DFT results

- trigonal CaGaSiH in P3m1, trigonal: r2SCAN cell volume per atom 17.1 A^3/atom; vs lab value: volume 17.26 Å³/atom (diffraction)
- trigonal Hf2TiC3 in P-3m1, trigonal: PBEsol cell volume per atom 11.5 A^3/atom
- Ta2Si in I4/mcm, at 12 GPa: r2SCAN cell volume per atom 15.3 A^3/atom
- trigonal GaAlAs2 in P3m1, trigonal: PBEsol+D3(BJ) cell volume per atom 22.2 A^3/atom
- antifluorite lithium telluride, uniaxial strain ∥ [111]: +1.2%: PET-MAD-S 1.6 (machine-learned potential) cell volume per atom 23.0 A^3/atom; vs lab value: unstrained Li2Te (Fm-3m): volume 22.93 Å³/atom (diffraction)
- tetragonal lithium aluminum telluride in I-42d, tetragonal: PBEsol cell volume per atom 29.5 A^3/atom
- rutile-type rhodium dioxide: r2SCAN cell volume per atom 10.4 A^3/atom
- Ti2AlN in P63/mmc, at 5 GPa: PET-OMAD-S (machine-learned potential) cell volume per atom 12.5 A^3/atom